DFT results

Within MACE-MPA-0 (machine-learned potential), AsOS2Y3 (space group C2/m) is found to have a formation energy per atom of -2.19 eV per atom.
Within MACE-MPA-0 (machine-learned potential), CrCu5 (space group Cmmm) is found to have a formation energy per atom of 0.15 eV per atom.
Within GGA-PBEsol, Br4Na2Zn (space group Cmmm) is found to have a min. optical phonon freq. at Γ (imag. as negative) of 53.41 1/cm.
Within SevenNet-0 (machine-learned potential), F6IrNaRb (space group P312) (remark: without LO-TO splitting) is found to have a top zone-centre optical mode of 551 1/cm.
Within SevenNet-l3i5 (machine-learned potential), CGa2GeV4 (space group P-3m1) is found to have a bulk modulus K of 166 GPa.
Within PBEsol+D3, ordered BBr1.5I1.5 (space group Pm) (P = 6 GPa) is found to have a calculated smallest direct gap of 2.280 eV.
RhCoInAl (space group F-43m) was studied in MACE-MPA-0 (machine-learned potential), where its formation energy per atom equals -0.39 eV per atom.
Within GGA-PBEsol, PPt5Ti (space group P4/mmm) is found to have an atomic volume of 15.0 Å³ per atom.
BaBiNaO6Ti (space group F-43m) (under biaxial strain of +1% in the (001) plane) was studied in SCAN+rVV10 (remark: doubtful), where its hole conductivity effective mass (directional harmonic mean) equals 1.335 m_e.
Within DFT-LDA, Ba2IrS6Sr (space group Fm-3m) (remark: doubtful: it includes the strain energy of another functional's geometry) is found to have a formation energy per atom of -1.22 eV per atom.
As measured, unstrained As2Mo (C2) has a volume of 16.77 Å³/atom (diffraction). As2Mo (space group C2/m) (under biaxial strain of +1.2% in the (001) plane) was studied in GGA-PBEsol, where its atomic volume equals 16.9 Å³ per atom.
Within HSE, Ca3MgN2Sb2Zn2 (space group Pm) (at the lattice parameters of Ca3MgZn2N2As2) is found to have a density of states N(E) averaged over approximately EF ± 0.2 eV of 0.026 states/eV per atom.
Within r²SCAN, CMoNZr (space group R3m) is found to have an atomic volume of 11.3 Å³ per atom.
InSe3Y (space group R3m) was studied in r2SCAN+rVV10 (remark: doubtful: it includes the strain energy of another functional's geometry), where its formation energy per atom equals -1.41 eV per atom.
Ga5AlN2As4 (space group Cm) (+3% uniaxial strain along [001], other dimensions held) was studied in DFT-LDA, where its density of states N(E) averaged over approximately EF ± 0.4 eV equals 0.043 states/eV per atom.
Within GGA-PBEsol, As3SnZn2 (space group Cm) (remark: doubtful: it relaxed to a cell whose proportions differ from the given one's by over 8%) is found to have a density of states N(E) averaged over approximately EF ± 0.2 eV of 0.396 states/eV per atom.